| crystal | symmetry | case | theory | remark | result | observed |
|---|---|---|---|---|---|---|
| ordered Hf0.5Zr0.5N | Pmmn, No. 59 | - | PBE | without LO-TO splitting | highest Γ-point phonon frequency 630 cm⁻¹ | - |
| Li2CdMn3O8 | R-3m, No. 166 | neutral Mn(i), 28-atom cell | LDA+U | - | total spin moment per cell 25 μ_B; largest on-site spin moment 4.700 μ_B | - |
| CaGa2P2 (11-20) | P63/mmc, No. 194 | 3.9 Å film | PBE+D3 | - | valence band maximum below the vacuum level 3.8 eV | - |
| Sb2O5 | Cmcm | - | PBE+D3(BJ) | - | calculated widest gap in the density of states around E_F 0.496 eV; calculated energy of the lowest unoccupied state relative to the highest occupied state 0.496 eV | Sb2O5 (phase not stated): band gap = 3.0 eV (anodic passive film on the metal) |
| In5GaTe3Se3 | Cm, No. 8 | 2D sheet, 2 layers | r2SCAN | doubtful | valence band maximum below the vacuum level 5.5 eV | - |
| LaYB4C4 | P4/m, No. 83 | - | r2SCAN | - | density of states within about 0.4 eV of the Fermi energy 0.176 states/eV per atom | - |
| zinc blende Si0.5Ge0.5 (110) | - | 21.8 Å film, hydrogen-capped | PBE | - | γ (relative to bulk and molecular H2) 0.243 J/m^2 | - |
| Mo2CrN3 | R32, No. 155 | - | PBE | - | density of states within about 0.4 eV of the Fermi energy 0.627 states/eV per atom | - |
| LiNbO3-type ZnSnO3 | - | - | r2SCAN | - | a 5.280 Å; cell length c 14.04 Å | a = 5.262, c = 14.003 Å (powder) |
| ZrTiO4 | Pmn21 | - | PBE | - | average volume per atom 19 Å^3/atom | - |
| KAgCu6O4 | R-3m, No. 166 | - | mBJ | - | hole effective mass m_h* harmonically averaged over directions 0.935 m0 | - |
| 1T-HfS2 | P-3m1 | neutral Hf interstitial, under -3% of biaxial strain in the (0001) plane, 27-atom cell, Hf-rich | LDA | doubtful: it includes the strain energy of another functional's geometry | defect formation energy -2.1 eV | - |
| Hf2Ti2C3N | R3m, No. 160 | B(C) (site 2 of 3), 8.33% B | PBEsol | - | a 3.150 Å; cell length c 30.70 Å; average bond length at the dopant site (6 nearest neighbors) 2.255 Å; change in average atomic volume 0.632 % | - |
| Li5Mg | P-62m | (10-10) surface, 13.7 Å film | SevenNet-0 (machine-learned potential) | - | specific surface energy 0.4 J/m^2 | - |
| KBiS2 | R-3m | neutral Bi-on-K antisite, 28-atom cell | PBE | - | average outward breathing displacement of the defect's nearest neighbours -0.193 Å; largest displacement of a host atom 0.203 Å | - |
| CoNiAl2 (001) | P21, No. 4 | 4.6 Å film | PBEsol | - | work function Φ 4.4 eV | - |
| LiH | R-3m | under -2.4% of biaxial strain in the (111) plane | PBEsol | - | a 2.747 Å; cell length c 6.956 Å | - |
| wurtzite InP (10-10) | P63mc, No. 186 | 3.6 Å film | HSE06@PBE | - | electron affinity (EA) 3.4 eV | InP (cubic, F-43m): electron affinity = 4.4 eV |
| HfSnO4 | Cmmm, No. 65 | neutral Hf(Sn), under +1.6% of biaxial strain in the (100) plane ({110} on the underlying tetragonal axes), 24-atom cell, from the pure elements | SCAN | doubtful: it includes the strain energy of another functional's geometry | defect formation energy -5.8 eV | - |
| ReWS4 | Pm, No. 6 | 2D sheet, 2 layers | PBE | - | calculated bandgap energy 0.0 eV | - |
| gupeiite (Fe3Si) | - | (110)-oriented surface, 5.9 Å film | PBE | - | specific surface energy 2.2 J/m^2 | - |
| Cs2IrCl6 | Fm-3m | (111) surface, 17.5 Å film | PBE | - | work function Φ 5.5 eV | - |
| ordered Hf0.5Ti0.5O2 (001) | P21, No. 4 | 15.2 Å film | PBEsol | - | mean distance to the closest neighbouring atom 1.942 Å; height difference between the highest and lowest nuclei in the film 15.39 Å; separation of the closest pair of atoms 1.823 Å | - |
| YAlO3 | - | slab model of the (11-20) surface, about 8 Å thick (on the ordered crystal's own axes), with S for the outermost O | BLYP | - | valence band maximum below the vacuum level 7.0 eV | - |
| ordered Al0.5Ga1.5NP | P3m1, No. 156 | - | PET-OMAD-S (machine-learned potential) | - | ΔE_f -0.3 eV per atom | - |
| Pb4Zn2SeTe5 | Pm | P substituting for Te (site 4 of 5), 20% P | r2SCAN | doubtful | total spin moment per cell 0.323 μ_B; largest on-site spin moment 0.067 μ_B | - |
| hexagonal GdCl3 (0001) | - | 8.1 Å film | revPBE | doubtful: it includes the strain energy of another functional's geometry | specific surface energy -0.4 J/m^2 | - |
| ordered CuGa0.5Al0.5O2 | P-3m1, No. 164 | Sn(Ga), 1 in 4 | MACE-MPA-0+D3(BJ) (machine-learned potential) | - | energy of substitution 1.8 eV | - |
| GeS | - | As(S) in a sheet, 1 in 16 | HSE06 | - | electron affinity (EA) 4.9 eV | - |
| InGa3Al4P6As2 | Pm | - | GFN1-xTB (tight binding) | - | average volume per atom 22 Å^3/atom | - |
| MgPb3 (11-20) | P-6m2, No. 187 | 5.3 Å film | PBE | - | work function Φ 3.9 eV | - |
| CdSiBi2 | I-42d, No. 122 | - | r2SCAN | - | a 6.576 Å; cell length c 12.45 Å; density ρ 6.892 g/cm3; mean distance to the closest neighbouring atom 2.751 Å; separation of the closest pair of atoms 2.702 Å | - |